When Ba2HfO4 (I4/mmm, no. 139) is calculated with GW (G₀W₀@r2SCAN), the calculated band gap Eg is 5.3 eV.
When NiMo6Te8 (P1, no. 1) is calculated with r2SCAN meta-GGA, the Ni-3d N(EF) per eV per Ni atom is 0.48, the Mo-4d N(EF) per eV per Mo atom is 0.26, the Te-5s N(EF) per eV per Te atom is 0.008 and the Te-5p N(EF) per eV per Te atom is 0.16.
We ran r2SCAN+rVV10 on La4SnSb2Te (I-4m2, no. 119) and found that its La-5d N(EF) per eV per La atom is 0.17, its La-4f N(EF) per eV per La atom is 0.031, its Sn-5s N(EF) per eV per Sn atom is 0.001, its Sn-5p N(EF) per eV per Sn atom is 0.32, its Sb-5s N(EF) per eV per Sb atom is 0.001 and its Sb-5p N(EF) per eV per Sb atom is 0.071.
When Cs3SnTe3 (C2/c, no. 15) is calculated with r2SCAN+rVV10, the atomic volume is 46 Å3/atom. As measured, it has a volume of 45.48 Å³/atom (223 K, diffraction).
We ran r2SCAN+rVV10 on C13H9NOS (P21) and found that its magnitude of e²qQ/h at the N site is 4.51 MHz, its highest pure quadrupole resonance frequency of nitrogen is 3.44 MHz, its Vzz at the S nucleus is 17.8 ×10²¹ V/m², its EFG asymmetry parameter η at the S site is 0.98, its magnitude of e²qQ/h at the S site is 29.8 MHz and its highest pure quadrupole resonance frequency of sulfur is 17.1 MHz.
We ran r2SCAN+rVV10 on CsLaHgS3 (Cmcm, no. 63) and found that its energy spacing of the two uppermost valence bands is 0.00 eV.
When YAg2Al5 (Immm, no. 71) is calculated with r2SCAN meta-GGA, the imaginary part of the interband dielectric function at 0.5 eV is 29, the imaginary part of the interband dielectric function at 0.75 eV is 36, the imaginary part of the interband dielectric function at 1 eV is 40, the imaginary part of the interband dielectric function at 1.25 eV is 39, the imaginary part of the interband dielectric function at 1.5 eV is 38 and the imaginary part of the interband dielectric function at 2 eV is 32.
We ran r2SCAN meta-GGA on Cu4Au5Ge (P4/mmm, no. 123) and found that its resistivity × MFP, worst axis is 11.7 ×10⁻¹⁶ Ω m².
When YScPd4Sn2 (R-3m, no. 166) is calculated with r2SCAN meta-GGA, the resistivity × MFP, worst axis is 17.8 ×10⁻¹⁶ Ω m².
We ran r2SCAN meta-GGA on Zr3NiO (Cmcm) (remark: metallic, and in good metals electrons carry most of the heat) and found that its κel at 300 K from the Wiedemann–Franz relation is 11 W/m·K, its bulk-to-shear modulus ratio is 2.16, its vl is 6.02 km s⁻¹, its transverse wave speed cT is 3.22 km s⁻¹, its average speed of sound is 3.60 km s⁻¹, its Debye temperature TD is 425 K and its minimum phonon thermal conductivity is 1.1 W/m·K.
We ran r2SCAN+rVV10 on In2Ga3Bi2 (C2/m, no. 12) and found that its DOS at the Fermi level is 0.40 per eV per atom.
When Rh4IrZn5 (P4/mmm, no. 123) is calculated with r2SCAN meta-GGA, the DOS at the Fermi level (SOC included) is 0.57 per eV per atom and the E_coh (SOC) is 3.86 eV/atom.
We ran r2SCAN+rVV10 on tetraphosphorus pentasulfide (P2_1, no. 4) and found that its ΔHf is -0.2 eV/atom. As measured, P4S5 (P21) has a formation enthalpy of -72.8 kcal/mol (298 K).
We ran r2SCAN meta-GGA on MgScTiS4 (Imma, no. 74) and found that its Sc-3d N(EF) per eV per Sc atom is 0.089, its Ti-3d N(EF) per eV per Ti atom is 1.40 and its S-3p N(EF) per eV per S atom is 0.041.
When Na4YPu3S8 (R-3m, no. 166) is calculated with r2SCAN meta-GGA, the mn* parallel to the (001) plane is 5.9 m_e.
We ran r2SCAN+rVV10 on PbLaInCl6 (P-31c, no. 163) and found that its ΔHf is -1.9 eV/atom.
When CeCoPH (P4/nmm) is calculated with r2SCAN meta-GGA, the imaginary part of the interband dielectric function at 0.5 eV is 20, the imaginary part of the interband dielectric function at 0.75 eV is 20, the imaginary part of the interband dielectric function at 1 eV is 15, the imaginary part of the interband dielectric function at 1.25 eV is 21, the imaginary part of the interband dielectric function at 1.5 eV is 21 and the imaginary part of the interband dielectric function at 2 eV is 21.
When Ag4SnSb (P4mm, no. 99) is calculated with r2SCAN meta-GGA, the bulk modulus is 78 GPa.
We ran HSE06 hybrid DFT on FeV2O6 (P1) and found that its max. abs. magnetic moment per Fe atom (within atomic spheres) is 3.42 Bohr magnetons.
We ran r2SCAN meta-GGA on VCrRuGe (F-43m, no. 216) and found that its color coordinate L* is 79, its CIE a* is 2, its CIE b* is -5 and its chroma C* is 5.
We ran r2SCAN meta-GGA on CuTi4N3 (P63/mmc) and found that its DOS at the Fermi level is 0.40 per eV per atom.
When Ca2SnBi6 (C2/m) is calculated with r2SCAN+rVV10, the DOS at the Fermi level is 0.39 per eV per atom.
When KSrCdBr5 (C2/c) is calculated with r2SCAN+rVV10, the me*[010] is 0.43 m_e, the effective mass mn* for electrons 8° away from [101] is 0.45 m_e and the effective mass mn* for electrons 3° away from [10−1] is 0.48 m_e.
We ran r2SCAN meta-GGA on HfZrCo (Ima2, no. 46) and found that its Bader volume averaged over Hf sites is 18.3 Å³, its Bader volume averaged over Zr sites is 17.1 Å³ and its Bader volume averaged over Co sites is 19.5 Å³.